Calculations on ZnAl2Se4 in I-4 (-3% uniaxial strain along [001]) with DFT (PBE) yield a calculated E_gap of 2.10 eV. As measured, unstrained ZnAl2Se4 (I-4) has a band gap of 3.5 eV (single crystal, 298 K). Calculations on BaRuO2S in P4/mmm, no. 123 with DFT (PBEsol) (remark: doubtful) yield a net spin moment of 0.35 μB per atom. With DFT (PBE), we obtain for AuIn2 in R3m (-1.5% uniaxial strain along [0001]) a density of states N(E) averaged over approximately E_F ± 0.2 eV of 0.439 states/eV per atom, an average Fermi velocity of 10.74 10⁵ m/s, a strain-induced change in total energy of 0.557 meV atom⁻¹ and a tension-positive uniaxial stress of -0.327 GPa. Calculations on FeSi-type RuSi in P213 (-3% uniaxial strain along [111]) with vdW-DF-cx yield a mean atomic volume of 13.0 Å^3/atom. Calculations on RhCu in P-6m2 with r²SCAN+rVV10 (remark: doubtful) yield a net spin moment of 0.30 μB per atom. With SevenNet-l3i5 (machine-learned potential), we obtain for NaBiS2 in P4/mmm, no. 123 a formation energy per atom of -0.65 eV per atom. With hybrid DFT (HSE06), we obtain for BaSrHfTiO6 in P42/mmc a calculated E_gap of 3.95 eV. Calculations on Ba2RuNbO6 in P4/mmm with DFT (r2SCAN) yield a density of states N(E) averaged over approximately E_F ± 0.2 eV of 0.196 states/eV per atom, a spin polarization near the Fermi level of -72.96 % and a largest atomic spin magnetic moment of 0.870 μB. With DFT (r2SCAN), we obtain for 3R-CuRhO2 (-0.8% [1-100] uniaxial strain) (remark: doubtful) an effective mass of electrons of 0.55 m_e. With DFT (PBEsol), we obtain for MgAl2HfO6 in Pmma (Pmma order with 33% unlike pairs) (remark: doubtful: it includes the strain energy of another functional's geometry) an E − E(Imm2 ordering) of 37.05 meV atom⁻¹. Calculations on GeSi3O8 in Immm, no. 71 with PET-OMAD-S+D3(BJ) (machine-learned potential) yield a mean atomic volume of 8.1 Å^3/atom. With DFT-LDA, we obtain for TaMoS4 in P-6m2, no. 187 (-3.6% (0001) biaxial strain, out-of-plane dimension fixed) a density of states N(E) averaged over approximately E_F ± 0.2 eV of 0.395 states/eV per atom. Calculations on NiCrO4 in Cmcm, no. 63 (+1% [100] uniaxial strain) with DFT (PBEsol) yield a mean atomic volume of 11.1 Å^3/atom. In experiments on unstrained NiCrO4 (Cmcm), the volume is 11.57 Å³/atom (diffraction). With DFT (PBEsol), we obtain for NbNF in Cmmm, no. 65 a lattice parameter along the a axis of 6.697 Å, a lattice parameter b of 7.510 Å, a unit-cell parameter c of 2.962 Å, a ρ of 5.614 g cm⁻³ and a mean nearest-neighbour distance of 2.033 Å. Calculations on Al7GaN4P4 in Pm (+3% shear strain between [010] and [001]) with revTPSS yield a calculated E_gap of 0.00 eV. With PET-MAD-S 1.6 (machine-learned potential), we obtain for C7Si5 in C2 a lowest optical-branch frequency at the BZ center (negative for an imaginary mode) of 321.9 cm⁻¹. Calculations on MgLaYO4 in I4mm, no. 107 with DFT (r2SCAN) yield an effective mass of electrons of 0.54 m_e. Calculations on W3MoO12 in P4/mmm (+2% biaxial strain in the (110) plane, other dimensions held) with DFT-LDA yield a mean nearest-neighbour distance of 1.915 Å, a minimum first-shell coordination distance d_min of O of 1.907 Å and a maximum first-shell O–neighbour separation r_max of 1.931 Å. Calculations on La2ScAlO6 in C2/m (+3% biaxial strain in the (100) plane) with DFT (PBEsol) yield an effective mass of electrons of 0.89 m_e. Calculations on B2 AuY in Pm-3m, no. 221 with DFT (PBE) (remark: without LO-TO splitting) yield a highest optical phonon frequency at Γ of 97 cm⁻¹. Calculations on Pb2CdSeTe2 in P-3m1, no. 164 with DFT (PBE) yield a bulk modulus of 44 GPa. Calculations on Be5CdO6 in Cm, no. 8 with DFT-LDA yield a mean Cd-site bond distance (CN = 4) of 2.179 Å. With PBE+D3(BJ), we obtain for In2SeS in P-6m2, no. 187 a formation energy per atom of -0.53 eV per atom. Calculations on η-Cu2In in P63/mmc with DFT (PBE) yield a density of states N(E) averaged over approximately E_F ± 0.2 eV of 0.215 states/eV per atom. With PBE0@PBE, we obtain for a nanosheet of Sb2Ge3O9 (+1.5% in-plane uniaxial strain perpendicular to the shortest lattice vector) a calculated E_gap of 6.32 eV. With DFT (PBEsol), we obtain for MnNiSe2 in P-3m1, no. 164 (in the FeNiSe2 lattice) a calculated E_gap of 0.00 eV. Calculations on ZrRuCo5Ge6 in Cmm2, no. 35 with SCAN yield a density of states N(E) averaged over approximately E_F ± 0.4 eV of 0.610 states/eV per atom. With PW91, we obtain for MgFe3Se4 in P-4m2, no. 115 (ferromagnetic configuration) (remark: doubtful: it includes the strain energy of another functional's geometry) a formation energy per atom of -0.32 eV per atom. Calculations on ScAlO3 in Cm, no. 8 with MACE-MPA-0 (machine-learned potential) yield a G_VRH of 68.07 GPa, a polycrystalline Young's modulus (Hill) of 178.5 GPa, a ν_H of 0.311, an isotropic aggregate V_P of 8.294 km s⁻¹, a transverse acoustic velocity v_T in polycrystalline form of 4.342 km s⁻¹ and a Debye temperature Θ_D from the average sound velocity of 649.5 K. When ScAlO3 (Pnma) is measured, the longitudinal speed of sound is 9.25 km/s (polycrystal, bulk density 4.15 g/cm3). When ScAlO3 (perovskite, Pnma) is measured, the shear modulus is 140 GPa (isotropic aggregate) and the transverse speed of sound is 5.72 km/s (isotropic aggregate value). With MACE-MPA-0 (machine-learned potential), we obtain for Ag3CuI4 in P-43m, no. 215 ((110)-plane biaxial strain: +2.4%) a mean atomic volume of 35.0 Å^3/atom. With DFT (PBEsol), we obtain for A15 Cr3Ge a formation energy per atom of -0.17 eV per atom. Calculations on AgAlO2 in P3m1, no. 156 with DFT (PBEsol) yield a mean atomic volume of 12.3 Å^3/atom. Experimentally, AgAlO2 (P63/mmc) has a volume of 11.09 Å³/atom (diffraction).